Simulation summary

ZrPtSe$_4$ in P2/m, #10 was studied in rVV10, where its softest optical mode frequency at q = 0 (negative if unstable) equals -106.3 cm^-1.
Within PBE, TaNbTe8 in P422 is found to have a softest optical mode frequency at q = 0 (negative if unstable) of 58.53 cm^-1.
Within PBE+D3(BJ), cinnabar-type HgSe (+2.25% biaxial strain in (0001), no Poisson relaxation) is found to have a softest optical mode frequency at q = 0 (negative if unstable) of 27.42 cm^-1.
LaIrP in I4$_1$md, #109 (biaxial ε$_∥$ = -2.25%, (110) plane) was studied in PET-OMAD-S (machine-learned potential), where its softest optical mode frequency at q = 0 (negative if unstable) equals 39.72 cm^-1.
ScAlO3 in R3c (at 2.5 GPa) was studied in PET-MAD-S 1.6 (machine-learned potential), where its softest optical mode frequency at q = 0 (negative if unstable) equals 247.3 cm^-1.
rock-salt ZrN ([111] axis strained uniaxially by +3%) was studied in PBE, where its softest optical mode frequency at q = 0 (negative if unstable) equals 459.8 cm^-1.
ZrSiC$_2$ in P3m1, #156 was studied in PBEsol, where its softest optical mode frequency at q = 0 (negative if unstable) equals 19.54 cm^-1.
A two-dimensional (2D) nanosheet of MoSeTe (strained +2% along both in-plane axes) was studied in Stillinger-Weber (force field), where its softest optical mode frequency at q = 0 (negative if unstable) equals 136.4 cm^-1.
CdHg$_2$Zn$_2$Te$_5$ in Imm2, #44 ([100] axis strained uniaxially by +2.25%) was studied in Stillinger-Weber (force field), where its softest optical mode frequency at q = 0 (negative if unstable) equals 32.94 cm^-1.
FeCoNi$_6$ in P4/mmm, #123 was studied in PET-OMat-S (machine-learned potential), where its softest optical mode frequency at q = 0 (negative if unstable) equals 151.1 cm^-1.
Fe$_3$SO$_6$ in R3, #146 was studied in SevenNet-0 (machine-learned potential), where its softest optical mode frequency at q = 0 (negative if unstable) equals -25.20 cm^-1.
SnGeSi$_6$ in R3m, #160 was studied in r2SCAN, where its softest optical mode frequency at q = 0 (negative if unstable) equals 96.36 cm^-1.
Within MACE-MPA-0 (machine-learned potential), Li$_5$BiO in F$\bar{4}$3m, #216 is found to have a softest optical mode frequency at q = 0 (negative if unstable) of 72.12 cm^-1.
hcp Cd (pressure: 4 GPa) was studied in LDA, where its softest optical mode frequency at q = 0 (negative if unstable) equals 48.40 cm^-1.
GaSc$_5$N$_6$ in Cm, #8 was studied in PET-MAD-S 1.6 (machine-learned potential), where its softest optical mode frequency at q = 0 (negative if unstable) equals 72.54 cm^-1.
Within PBE, phenacite-type Ge$_3$N$_4$ (biaxial ε$_∥$ = +2%, (0001) plane) is found to have a softest optical mode frequency at q = 0 (negative if unstable) of 106.0 cm^-1, an orientationally averaged electronic relative permittivity ε$_r$,∞ of 5.465 and an isotropically averaged refractive index n(λ → ∞) of 2.338. When unstrained Ge3N4 (Fd-3m) is measured, the refractive index is 2.4 (Brillouin scattering combined with laser ultrasonics).
Within PBEsol, AlB2-type TaB$_2$ in P6/mmm, #191 is found to have a softest optical mode frequency at q = 0 (negative if unstable) of 412.4 cm^-1.
NbVN$_2$ in Pmm2, #25 was studied in SevenNet-l3i5 (machine-learned potential), where its softest optical mode frequency at q = 0 (negative if unstable) equals -108.7 cm^-1.
Within PET-OMat-S (machine-learned potential), Pt$_8$GeSi$_3$ in Pm, #6 is found to have a softest optical mode frequency at q = 0 (negative if unstable) of 34.49 cm^-1.
hexagonal LaCl$_3$ (+3.6% biaxial strain in (0001), no Poisson relaxation) was studied in PBE, where its softest optical mode frequency at q = 0 (negative if unstable) equals 70.45 cm^-1, its orientationally averaged electronic relative permittivity ε$_r$,∞ equals 3.566, its isotropically averaged refractive index n(λ → ∞) equals 1.889 and its n$_e$ − n$_o$ equals 0.114. In the lab, unstrained LaCl3 (hexagonal, P63/m) shows an electronic permittivity of 3.71 (single crystal, in the basal plane, IR reststrahlen reflection fit) and a refractive index of 1.9.
KBiS2 in R-3m (on the lattice of TlBiS2) was studied in PBE, where its softest optical mode frequency at q = 0 (negative if unstable) equals 62.35 cm^-1.
Hg5Se2Te3 in Cm was studied in Stillinger-Weber (force field), where its softest optical mode frequency at q = 0 (negative if unstable) equals 41.62 cm^-1.
Ga2AlSb3 in I-4m2 (-3% biaxial strain in the (001) plane, other dimensions held) was studied in MACE-MPA-0 (machine-learned potential), where its softest optical mode frequency at q = 0 (negative if unstable) equals 51.93 cm^-1.
Bi$_3$AlO$_6$ in R3, #146 was studied in PBEsol, where its softest optical mode frequency at q = 0 (negative if unstable) equals 88.11 cm^-1.
Ca2AlTaO6 in P4/mmm was studied in SevenNet-l3i5+D3(BJ) (machine-learned potential), where its softest optical mode frequency at q = 0 (negative if unstable) equals -64.90 cm^-1.
Within PBE, InSbPAs in Pmm2 (remark: doubtful: it relaxed to a cell whose proportions differ from the given one's by over 8%) is found to have a softest optical mode frequency at q = 0 (negative if unstable) of 59.34 cm^-1.
Within PBE, L10 AuAg in P4/mmm, #123 ([100] axis strained uniaxially by -1.5%) is found to have a softest optical mode frequency at q = 0 (negative if unstable) of 85.75 cm^-1.
Sb2TeSe in P3m1 was studied in SevenNet-0+D3(BJ) (machine-learned potential), where its softest optical mode frequency at q = 0 (negative if unstable) equals 17.48 cm^-1.
TlIn2 in P6/mmm (on the lattice of TlBi2) was studied in PBE (remark: doubtful: differences from other cells or methods may come from unequal k-meshes, smearings or other settings), where its softest optical mode frequency at q = 0 (negative if unstable) equals 29.79 cm^-1.
Li$_2$CuSb in F$\bar{4}$3m, #216 (biaxial ε$_∥$ = -1%, (001) plane) was studied in PBEsol, where its softest optical mode frequency at q = 0 (negative if unstable) equals 132.6 cm^-1.
Ga$_2$AlAs$_3$ in P3m1, #156 ([11$\bar{2}$0] axis strained uniaxially by +2%) was studied in MACE-MPA-0 (machine-learned potential), where its softest optical mode frequency at q = 0 (negative if unstable) equals 52.61 cm^-1.
PtS2 in P-3m1 (+2% uniaxial strain along [1-100]) was studied in optB88-vdW, where its softest optical mode frequency at q = 0 (negative if unstable) equals 282.6 cm^-1.